Calculated properties

Sc<sub>2</sub>Ge<sub>2</sub>Te<sub>5</sub> in P-3m1 / GW (G₀W₀@PBE) / calculated lowest direct band-gap energy E<sub>dir</sub> 1.002 eV
Sb<sub>2</sub>Se<sub>2</sub>Te, two-dimensional (2D) nanosheet / HSE06@PBE / calculated lowest direct band-gap energy E<sub>dir</sub> 1.368 eV
rhombohedral lithium niobate in R3c, (0001) biaxial strain, ε = -0.75% / HSE06 / calculated lowest direct band-gap energy E<sub>dir</sub> 4.949 eV [measured: unstrained LiNbO3 (R3c): smallest direct gap 4.3 eV (single crystal, 298 K, direct transition)]
monoclinic GaInO<sub>3</sub>, uniaxially strained by -1.5% along [010] / HSE06@PBE / calculated lowest direct band-gap energy E<sub>dir</sub> 3.510 eV [measured: unstrained GaInO3 (β-Ga2O3 type, C2/m): band gap 3.3 eV (approximate)]
AlGa<sub>3</sub>P<sub>4</sub> in Amm2, at 1.5 GPa / GW (G₀W₀@PBEsol) / calculated lowest direct band-gap energy E<sub>dir</sub> 2.103 eV
LiNa<sub>3</sub>S<sub>4</sub> in P-3m1 / PBEsol / calculated lowest direct band-gap energy E<sub>dir</sub> 1.294 eV
Pb<sub>5</sub>S<sub>2</sub>Se<sub>3</sub> in R-3m, uniaxially strained by +1% along [11-20] / PBE / calculated lowest direct band-gap energy E<sub>dir</sub> 0.448 eV
ScPb2NbO6 in Pmm2, -4.5% biaxial strain in the (010) plane, other dimensions held / PBE / calculated lowest direct band-gap energy E<sub>dir</sub> 2.429 eV [measured: unstrained ScPb2NbO6 (alloy, Pm-3m): band gap 3.2 eV (optical absorption edge)]
GaBAs2 in P-4m2, on the lattice of GaBP2 / HSE06 / calculated lowest direct band-gap energy E<sub>dir</sub> 1.070 eV
Ba<sub>3</sub>P<sub>6</sub>N<sub>8</sub>O<sub>6</sub> in P-3, shear strain of +3% between the [1-100] and [11-20] directions / HSE06@PBE / calculated lowest direct band-gap energy E<sub>dir</sub> 6.054 eV
GaYN<sub>2</sub> in R-3m / revPBE / calculated lowest direct band-gap energy E<sub>dir</sub> 1.553 eV
cubic SrTiO3 in Pm-3m / PBE+U / calculated lowest direct band-gap energy E<sub>dir</sub> 2.600 eV [measured: smallest direct gap 3.75 eV (cubic perovskite)]